{"compound": "NbMo2CN2", "space_group": "P3m1, no. 156", "system": "F_C, 1 in 4", "method": "GGA-PBE", "lattice constant a [Å]": 2.931, "lattice constant c [Å]": 8.645, "mean distance from the doped site to its 6 nearest neighbours [Å]": 2.326, "change in volume per atom [%]": 1.640}
{"compound": "Sb2Se3", "space_group": "Pnma, no. 62", "method": "PBE+D3(BJ)", "lattice constant a [Å]": 11.67, "lattice constant b [Å]": 3.987, "lattice constant c [Å]": 11.33, "experiment": "a = 11.788, b = 3.979, c = 11.635 Å (300 K, powder XRD, on the paper's own axes)"}
{"compound": "ZrS", "space_group": "P4/nmm", "method": "GGA-PBE", "lattice constant a [Å]": 3.607, "lattice constant c [Å]": 5.542, "density [g/cm³]": 5.678, "mean distance to the nearest neighbour [Å]": 2.622, "shortest distance between two atoms [Å]": 2.622, "experiment": "a = 3.55, c = 6.31 Å (tetragonal)"}
{"compound": "V2CAs MAX phase", "method": "r²SCAN", "lattice constant a [Å]": 3.113, "lattice constant c [Å]": 11.25, "density [g/cm³]": 6.642, "mean distance to the nearest neighbour [Å]": 2.187, "shortest distance between two atoms [Å]": 2.072, "experiment": "a = 3.11, c = 11.3 Å (MAX phase), density = 6.63 g/cm³ (theoretical density from lattice parameters)"}